formula  symmetry  theory  enthalpy of formation [eV/atom]  experiment
tetragonal RbAlF4  P4/mmm, #123  r²SCAN  -3.65  -
Sr3MnTa2O9  P-3m1  r2SCAN+U  -3.23  -
Lu2O3  R-3c  r²SCAN  -3.82  Lu2O3 (Ia-3): formation enthalpy -1877 kJ/mol (powder, 298.15 K, assessed combustion calorimetry)
trigonal AgTi3S6  P-31c, #163  r²SCAN  -1.35  -
tetragonal UNCl  P4/nmm, #129  r²SCAN  -2.04  -
Ho2Ti2O7  Fd-3m  r²SCAN  -3.67  -
triclinic ordered Na0.5Li0.5BNH5  P-1, #2  r²SCAN  -0.43  -
orthorhombic SiNF  Pmn21, #31  r2SCAN+rVV10  -2.21  -
tetragonal Zr3SnO8  I-42m, #121  r²SCAN  -3.22  -
orthorhombic MnSeO4  Pnma, #62  r2SCAN+U  -1.31  -
double perovskite Ba2MgWO6  Fm-3m  r²SCAN  -3.01  -
monoclinic MgVP4O12  C2/c, #15  r2SCAN+U  -2.57  -